At the DFT-PBEsol level, ScPb2TaO6 (Pmm2) (+1% biaxial strain in the (001) plane) shows a theoretical band gap of 2.51 eV. According to PBEsol+U, LiKF2 (P4/mmm) (on the lattice of LiAgF2) has a theoretical band gap of 5.95 eV. According to HSE06@PBE, cubic perovskite MgSnO3 (at 10 GPa) has a theoretical band gap of 2.80 eV. Experimentally, MgSnO3 (phase not stated) has an optical gap of 3.38 eV (film, direct allowed, spray-deposited from 1:1 Mg:Sn solution, annealed at 500 C, Tauc plot). At the TPSS level, zircon-type LaVO4 (+1% biaxial strain in the (100) plane) shows a theoretical band gap of 3.21 eV. In the lab, LaVO4 (P21/c) shows an optical gap of 3.4 eV (roughly, from a Tauc plot that assumes an indirect gap, at room temperature, by diffuse reflectance, on a polycrystal). According to DFT-PBE, K3Au3Sb2 (R-3m) (+0.75% uniaxial strain along [0001]) has a theoretical band gap of 1.12 eV. According to GW (G₀W₀@PBE), BaPbS2 (R-3m) has a theoretical band gap of 2.48 eV. At the DFT-PBE level, Ba2GaNbO6 (Pmm2) shows a theoretical band gap of 1.09 eV. At the DFT (LDA) level, a sheet of BiAsSeTe2 (on the lattice of BiSbSeTe2) shows a theoretical band gap of 0.28 eV. At the HSE03 level, Pb2HfSnO6 (Amm2) shows a theoretical band gap of 3.26 eV. According to HSE03, Mg2Hg4Se3Te3 (P3m1) has a theoretical band gap of 0.00 eV. At the DFT-PBEsol level, ScYAl2O6 (P-3m1) (at 2.5 GPa) shows a theoretical band gap of 3.77 eV. At the PBE+D3(BJ) level, SrZrC2I2 (Cm) (+2.4% biaxial strain in the (001) plane, other dimensions held) shows a theoretical band gap of 0.00 eV. According to PBE+D3(BJ), VHfTaS6 (P3m1) (+1% uniaxial strain along [1-100]) has a theoretical band gap of 0.00 eV. According to MS2, PdBi (P63/mmc) has a theoretical band gap of 0.00 eV. In the lab, PdBi (orthorhombic, Cmc21) shows a band gap of 0 eV (a metal, no gap). According to GW (G₀W₀@PBE), CuPt-ordered Ga2PAs (R3m) (+1.5% uniaxial strain along [11-20]) has a theoretical band gap of 1.41 eV. In experiments on unstrained Ga2PAs (alloy, F-43m), the band gap is 2.0 eV (300 K). According to B3LYP, 1T-HfSe2 has a theoretical band gap of 1.48 eV. Experimentally, it has a band gap of 1.22 eV (CdI2-type layered hexagonal, single crystal, 300 K, optical absorption). At the HSE06@PBE level, SnO2 (P6422) shows a theoretical band gap of 3.69 eV. Experiment gives SnO2 (P42/mnm) a band gap of 3.6 eV (300 K, optical). At the revPBE level, Cu2GaAlO4 (P-3m1) shows a theoretical band gap of 1.40 eV. Experimentally, CuAl0.5Ga0.5O2 (alloy, R-3m) has a band gap of 2.84 eV (optical absorption). According to DFT (LDA), Sc2AlN3 (I4/mmm) (+1.2% biaxial strain in the (110) plane) (remark: doubtful: the gap is so narrow that the bands may be crossed or inverted) has a theoretical band gap of 0.07 eV. According to GW (G₀W₀@PBE), InAl3SbAs3 (Cm) has a theoretical band gap of 1.51 eV. At the DFT (LDA) level, In3GaSe3S (P3m1) (+0.75% biaxial strain in the (0001) plane) (remark: doubtful: the gap is so narrow that the bands may be crossed or inverted) shows a theoretical band gap of 0.13 eV. At the DFT-PBEsol level, berthierite (FeSb2S4) (Pnma) (at 4 GPa) (remark: doubtful: the gap is so narrow that the bands may be crossed or inverted) shows a theoretical band gap of 0.10 eV. At the WC level, Ta3Mn3Sb2 (Pmm2) shows a theoretical band gap of 0.00 eV. According to DFT-r2SCAN, Nb3MoS8 (Cm) has a theoretical band gap of 0.00 eV. According to DFT-PBEsol, ZrMn2 (P63/mmc) (on the lattice of TiMn2) has a theoretical band gap of 0.00 eV. At the PBE0@PBE level, HfZrGe2O8 (I-4m2) (-1.5% biaxial strain in the (001) plane) shows a theoretical band gap of 7.00 eV. At the DFT-r2SCAN level, beta-NaS (P63/mmc) (+1% biaxial strain in the (0001) plane) shows a theoretical band gap of 1.70 eV. At the DFT-PBEsol level, SnSSe (C2) shows a theoretical band gap of 0.39 eV. When SnSSe (alloy, P-3m1) is measured, the band gap is 1.59 eV (nanostructure, diffuse reflectance). At the DFT (LDA) level, rock-salt MgO (+3% biaxial strain in the (111) plane) shows a theoretical band gap of 4.13 eV. As measured, unstrained MgO (rock-salt, Fm-3m) has a band gap of 7.8 eV (approximate). At the GW (G₀W₀@PBE) level, layered hexagonal AlN (P63/mmc) (-1.5% biaxial strain in the (10-10) plane) shows a theoretical band gap of 4.93 eV. Experimentally, unstrained AlN (2H, P63mc) has a band gap of 6.2 eV (direct). According to DFT-r2SCAN, HfZr2TiO8 (C222) (+1.6% uniaxial strain along [001], other dimensions held) has a theoretical band gap of 3.36 eV. According to DFT-PBEsol, ZrSi2O6 (C222) has a theoretical band gap of 5.06 eV.